At the hybrid DFT (HSE06) level, an atomically thin sheet of WMo2S5Te (remark: doubtful) shows a CBM depth below vacuum of 3.5 eV.
In the lab, MgNb2O6 (Pbcn) shows an optical gap of 4.2 eV (single crystal, 15 K, optical absorption edge). At the DD-PBE0+SOC level, MgNb2O6 [P21/c] shows a calculated largest energy gap near the Fermi level of 4.909 eV and a calculated electronic gap between occupied and empty levels of 4.909 eV.
When NaH (Fm-3m) is measured, the formation enthalpy is -56 kJ/mol (298 K, calorimetry). According to PET-OMAD-S (machine-learned potential), rock-salt NaH has a formation energy from the elements of -0.2 eV atom⁻¹.
At the DFT (r2SCAN) level, neutral antisite Ge on the Pb sublattice in orthorhombic Sr2PbGe2 [Cmmm] (30-atom cell, from the pure elements) shows a defect formation enthalpy ΔHf of 0.7 eV.
According to DFT (LDA), an atomically thin sheet of monoclinic Sn2S3Se [Cm] (1 layer) has a calculated Eg (direct) of 1.070 eV.
At the hybrid DFT (HSE06) level, a neutral Sc vacancy in ScZn2Ge [P4/mmm] (32-atom cell) shows a mean density of states in a window of roughly ±0.4 eV centred on EF of 0.255 states/eV per atom.
At the DFT (LDA) level, the (010) surface of TiAlV2C4 [C2/m] (7.4 Å film) shows a mean density of states in a window of roughly ±0.2 eV centred on EF of 0.416 states/eV per atom.
According to DFT (r2SCAN), Co substituting for Nb in tetragonal NbRh [P4/mmm] (1 in 16) (remark: doubtful) has a substitution energy of 0.3 eV.
At the DFT (r2SCAN) level, La2CoNiO5 [P-1] shows a formation energy from the elements of -2.5 eV atom⁻¹.
According to DFT (r2SCAN), a neutral interstitial H atom in hexagonal TaMoRh3Co3 [P-6m2] (24-atom cell) (remark: doubtful: the result may have an error that comes from the set-up or the analysis) has a mean density of states in a window of roughly ±0.4 eV centred on EF of 0.621 states/eV per atom.
According to DFT (LDA), Cl substituting for Te (site 1 of 5) in CdHg5SeTe5 [P1] (1 in 10) (remark: doubtful: it includes the strain energy of another functional's geometry) has a substitution energy of -0.3 eV.
According to PET-OMAD-S (machine-learned potential), monoclinic Pb7S3Se4 [C2/m] (remark: without LO-TO splitting) has a highest phonon wavenumber at q = 0 (without LO–TO splitting) of 195 cm-1.
At the DD-r²SCANH level, Ag substituting for Pb (site 2 of 3) in monoclinic Pb3TiO5 [P21] (8.33% Ag) (remark: doubtful) shows a calculated largest energy gap near the Fermi level of 2.136 eV.
According to DFT (r2SCAN), Fe2CrCSn [P4/mmm] has a length of lattice vector a of 3.906 Å and a cell parameter along the c axis of 4.061 Å.
According to DFT (r2SCAN), neutral antisite Zn on the Ca sublattice in tetragonal Ca2Ir4ZnGa3 [P-4m2] (30-atom cell) has a mean density of states in a window of roughly ±0.4 eV centred on EF of 0.402 states/eV per atom.
At the PET-MAD-S 1.6 (machine-learned potential) level, CsRb2Ag3Sb2 [R-3m] shows a formation energy from the elements of -0.4 eV atom⁻¹.
At the DFT (PBEsol) level, Ni substituting for Al in B8 AlP (1 in 18) shows a mean density of states in a window of roughly ±0.4 eV centred on EF of 0.233 states/eV per atom.
According to DFT (LDA), a neutral Te vacancy (site 3 of 3) in triclinic In5Ga3Te3Se5 [P1] (32-atom cell) has a calculated largest energy gap near the Fermi level of 0.245 eV and a calculated electronic gap between occupied and empty levels of 0.245 eV.
At the r²SCAN+D3(BJ) level, I substituting for Se (3-fold site) in monoclinic As2SSe2 [C2/m] (1 in 12) shows a total magnetization of the cell of 1 μ_B and a maximum atom-resolved spin moment of 0.167 μ_B.
At the hybrid DFT (HSE06) level, a (001)-cut slab of ZrGe3 (about 10 Å thick, with Hf for the outermost Zr) (remark: doubtful: this k-mesh is coarse for a metal) shows a work function Φ of 4.3 eV.
At the PET-MAD-S 1.6 (machine-learned potential) level, orthorhombic SnTiS2Te2 [Imm2] shows a Debye temperature from elastic wave velocities of 184.8 K.
At the optB88-vdW level, Ni substituting for Pd in tetragonal ZrPdAl5 [P4/mmm] (1 in 4) (remark: doubtful: it includes the strain energy of another functional's geometry) shows a substitution energy of 0.2 eV.
According to DFT (PBEsol), the (100) facet of orthorhombic Nb2WTiO8 [Cmmm] (10.2 Å film) has a surface energy σ of 1.0 J/m2.
According to hybrid DFT (HSE06), the (001) facet of orthorhombic Mn6FeCo5 [Immm] (5.9 Å film) has a calculated band gap of 0.0 eV.
At the r²SCAN+D3(BJ)-ATM level, the (110) facet of orthorhombic V3Mo [Cmcm] (14.6 Å film) shows a work function Φ of 4.0 eV.
According to HSE12, an atomically thin sheet of rhombohedral ThOI2 [R3m] (4 layers) has a calculated band gap of 2.8 eV.
At the hybrid DFT (HSE06) level, the (100) facet of tetragonal BaCdBiF [P4/nmm] (6.9 Å film) shows a calculated band gap of 0.6 eV.
According to hybrid DFT (HSE06), the (11-20) facet of hexagonal CaCuSb [P63/mmc] (4.4 Å film) has a VBM depth below vacuum of 4.5 eV.
According to r²SCAN+D3(BJ), Sn3PtS5Se3 [P3m1] has a calculated largest energy gap near the Fermi level of 0.631 eV and a calculated electronic gap between occupied and empty levels of 0.631 eV.
At the MACE-MPA-0 (machine-learned potential) level, tetragonal Sr2MgIr4Sn3 [P-4m2] shows a G_VRH of 27.34 GPa, a Hill Young's modulus EH of 74.68 GPa, a C11 of 125.2 GPa, a C12 of 56.72 GPa, a C13 of 87.58 GPa and a C33 of 136.7 GPa.
According to hybrid DFT (HSE06), the (11-20) surface of Cr2SbTe6 [P-31m] (3.5 Å film) (remark: not the ground state) has a mean density of states in a window of roughly ±0.2 eV centred on EF of 0.206 states/eV per atom and a maximum atom-resolved spin moment of 3.743 μ_B.
At the hybrid DFT (HSE06) level, the (10-10) facet of hexagonal ScIrGa [P-62m] (12.1 Å film) shows a calculated band gap of 0.0 eV.